Computed values

crystal; symmetry; system; functional; result; experiment
Tl3Zn3Nd2; Pmmm; -; PET-OMat-S (machine-learned potential); lowest optical phonon at the zone centre (negative if imaginary) 32.96 cm⁻¹; -
L21 AlRu2Ta; -; -; MACE-MPA-0 (machine-learned potential); lowest optical phonon at the zone centre (negative if imaginary) 177.6 cm⁻¹; -
tetragonal TiBaO3; -; -2.4% biaxial strain parallel to (001); GGA-PBE; "lowest optical phonon at the zone centre (negative if imaginary) 145.0 cm⁻¹; mean electronic relative permittivity 5.497; long-wavelength refractive index (mean over directions) 2.345; birefringence (extraordinary less ordinary index) -0.237"; unstrained TiBaO3 (P4mm): electronic permittivity 5.76 (square of refractive index), refractive index 2.365 (at 546 nm), size of the birefringence 0.097 (single crystal, at 450 nm)
BSbO4; I41/amd; -; DFT-LDA; lowest optical phonon at the zone centre (negative if imaginary) 71.11 cm⁻¹; -
NbYO4; P-4m2; -; GGA-PBEsol; "lowest optical phonon at the zone centre (negative if imaginary) -191.7 cm⁻¹; mean electronic relative permittivity 6.692"; -
Al5Co; R-3c; -; GGA-PBEsol; lowest optical phonon at the zone centre (negative if imaginary) -90.52 cm⁻¹; -
GaAlN2; P3m1; -; GGA-PBEsol; "lowest optical phonon at the zone centre (negative if imaginary) 181.4 cm⁻¹; mean electronic relative permittivity 5.127; long-wavelength refractive index (mean over directions) 2.264; birefringence (extraordinary less ordinary index) 0.038"; Al0.5Ga0.5N (alloy, P63mc): electronic permittivity 4.4 (film, in the basal plane, infrared ellipsometry)
In12CuAg2Au; Pmm2; -; PET-OMat-S (machine-learned potential); lowest optical phonon at the zone centre (negative if imaginary) -27.91 cm⁻¹; -
ordered YGa0.5In0.5N2; I-4m2; -; GGA-PBE; "lowest optical phonon at the zone centre (negative if imaginary) -205.0 cm⁻¹; mean electronic relative permittivity 9.328; long-wavelength refractive index (mean over directions) 3.054"; -
pyrite-type RuSe2; -; -; PET-OMAD-S (machine-learned potential); lowest optical phonon at the zone centre (negative if imaginary) 131.4 cm⁻¹; -
rhombohedral Bi; R-3m; -; PET-MAD-S 1.6 (machine-learned potential); lowest optical phonon at the zone centre (negative if imaginary) 85.13 cm⁻¹; -
quartz (SiO2); P3221; +2% [1-100] uniaxial strain; non-SCC DFTB (tight binding); lowest optical phonon at the zone centre (negative if imaginary) 100.4 cm⁻¹; -
Si3C; P-4m2; ε_biax = +3.6% in the (001) plane, all other strains zero; DFT-LDA; lowest optical phonon at the zone centre (negative if imaginary) 201.9 cm⁻¹; -
ordered Cu3CrO4Br0.5Cl0.5; P4mm; -; PET-OMat-S (machine-learned potential); lowest optical phonon at the zone centre (negative if imaginary) -55.21 cm⁻¹; -
CdZnSSe; Pmm2; -; GGA-PBE; lowest optical phonon at the zone centre (negative if imaginary) 60.22 cm⁻¹; -
ordered In0.5Ga0.25Al0.25N; P21; [100]–[010] shear strain: +3%; GGA-PBEsol; lowest optical phonon at the zone centre (negative if imaginary) 97.57 cm⁻¹; -